{"compound": "LaFe2Ga2", "space_group": "#139", "method": "MACE-MPA-0 (machine-learned potential)", "E_form [eV atom⁻¹]": -0.2}
{"compound": "CsRbCd2Bi2", "space_group": "#99", "method": "r²SCAN", "E_form [eV atom⁻¹]": -0.4}
{"compound": "TiPd2Cu", "space_group": "#139", "system": "at the lattice parameters of HfPd2Cu", "method": "HISS+SOC", "mean density of states in a window of roughly ±0.2 eV centred on EF [states/eV per atom]": 0.420, "Fermi velocity averaged over the Fermi surface [10⁵ m/s]": 4.822}
{"compound": "Ba2CaO3", "space_group": "#15", "method": "DD-RSH-CAM", "calculated energy gap [eV]": 5.8}
{"compound": "orthorhombic MgSiN2", "system": "+0.75% isotropic strain within the (100) plane", "method": "HSE06", "calculated minimum direct band gap [eV]": 5.897, "experimental value": "MgSiN2 (Pna21): smallest direct gap = 6.35 eV (film, optical transmittance)"}
{"compound": "BaAl2O4", "space_group": "C2", "system": "-1.2% uniaxial strain along [001]", "method": "r²SCAN", "remark": "doubtful", "calculated minimum direct band gap [eV]": 4.709, "experimental value": "unstrained BaAl2O4 (P63): band gap = 5.8 eV (approximate)"}
{"compound": "Hf4GaAlN2", "space_group": "#187", "system": "at the lattice parameters of Ti4GaAlN2", "method": "PBEsol", "phonon-limited basal-plane resistivity at room temperature [μΩ·cm]": 14.95, "phonon-limited electrical resistivity ρc at room temperature [μΩ·cm]": 20.86, "λe-ph": 0.282, "electronic MFP λe (T = 300 K) [nm]": 10.13}
{"compound": "Ba2Sr2ZnCd", "space_group": "#38", "method": "LDA (VWN)", "calculated energy gap [eV]": 0.0}
{"compound": "BaCaBeSb2", "space_group": "Cmc21", "system": "at 2 GPa", "method": "N12", "remark": "without LO-TO splitting", "highest Γ-point phonon frequency [cm-1]": 392}
{"compound": "NiWSe4", "space_group": "#13", "method": "HSEsol", "remark": "doubtful: a missing or small moment may come from starting with too little spin, or none", "mean density of states in a window of roughly ±0.4 eV centred on EF [states/eV per atom]": 0.452}
{"compound": "In4N2PSb", "space_group": "#156", "system": "-2% isotropic strain within the (0001) plane", "method": "HSEsol", "volume [Å3/atom]": 21}
{"compound": "In2TaAlB8", "space_group": "#191", "method": "LDA (VWN)", "mean density of states in a window of roughly ±0.4 eV centred on EF [states/eV per atom]": 0.274}